Computed values

SrCaH4 (Pmn21) by PET-OMat-S (machine-learned potential) → shear modulus (Hill average) 29.95 GPa, Young's modulus (Hill average) 72.14 GPa, Poisson's ratio (Hill average) 0.204, longitudinal speed of sound in a polycrystal 5.446 km/s, transverse speed of sound in a polycrystal 3.320 km/s, elastic Debye temperature 459.4 K
Ba3Mn2WO9 (P6_3/mmc) by r²SCAN → net magnetic moment 0.53 μB per atom
NbReSSe3 (P3m1) by r2SCAN+rVV10 → density of states within about 0.2 eV of the Fermi level 0.697 states/eV per atom
ordered ZnS0.25Se0.375Te0.375 (Pm) by PBE0@PBE → calculated band gap 2.04 eV
LiGe (Immm) by PBEsol → volume 18.8 Å³ per atom [expt.: LiGe (I41/a): volume = 17.23 Å³/atom (293 K, diffraction)]
Na3TlCoO3 (Cc) by PBE+U → net magnetic moment 0.38 μB per atom
La2YScO6 (Amm2) by WC → calculated smallest direct gap 3.621 eV
NbWO5 (Amm2) by PET-OMAD-S (machine-learned potential) → bulk modulus 204 GPa
Sn3ZnO4 (C2/m) by rev-vdW-DF2 → mean distance from the Zn site to its 2 nearest neighbours 2.010 Å
ordered W0.5Mo0.5S1.5Se0.5 (P3m1), under biaxial strain of +3% in the (0001) plane by PBE+D3(BJ) (remark: doubtful) → static dielectric constant 13.2
ordered YIn0.5Ga2.5 (I4/mmm), constrained to the Y2Al5In lattice by PBE → bulk modulus 68 GPa
TaCr3Si4 (R3) by PBEsol → volume 12.8 Å³ per atom
In2PtBi2 (C2/c), under biaxial strain of +1.2% in the (001) plane by PBE → volume 26.8 Å³ per atom
Pb2BiTaO6 (Amm2), under biaxial strain of -2.25% in the (001) plane by PBE (remark: doubtful) → hole mass (harmonic mean over directions) 0.806 m_e
MoReSe4 (P-6m2) by r2SCAN+rVV10 → density of states within about 0.2 eV of the Fermi level 0.596 states/eV per atom
WMoSSe3 (P3m1) by LDA → hole mass (harmonic mean over directions) 0.811 m_e
LaGa2 (P6/mmm) by MACE-MPA-0 (machine-learned potential) → shear modulus (Hill average) 49.05 GPa, Young's modulus (Hill average) 116.7 GPa, elastic constant C11 136.2 GPa, elastic constant C12 27.96 GPa, elastic constant C13 34.42 GPa, elastic constant C33 101.7 GPa
ordered Ge0.5Sn0.5O2 (P2_1/c), (001)-plane biaxial strain: +1.6%, cell clamped out of plane by PBEsol → calculated smallest direct gap 0.185 eV
InGa6P2Sb5 (R3m) by SevenNet-l3i5 (machine-learned potential) (remark: without LO-TO splitting) → highest zone-center phonon frequency 331 cm⁻¹
CuGaSiO4 (Cc), under biaxial strain of +1.5% in the (001) plane by PBE → volume 12.1 Å³ per atom
ordered Cs0.5Rb0.5CdF3 (Fm-3m), ε = +2% along [111], all other strain components zero by RPBE (remark: doubtful) → hole mass (harmonic mean over directions) 1.034 m_e
ScCu2AlO4 (P-3m1) by HSE06 → calculated band gap 3.28 eV
ordered Hf0.5Zr0.5O2 (Cmmm), ε = +1.6% along [001], all other strain components zero by GLLB-SC → calculated smallest direct gap 6.729 eV
Bi4NO4Br (C2/m), [010] axis strained uniaxially by -1.5% by PET-OMat-S+D3(BJ) (machine-learned potential) → energy relative to the unstrained cell 1.516 meV/atom, uniaxial stress, positive in tension -1.772 GPa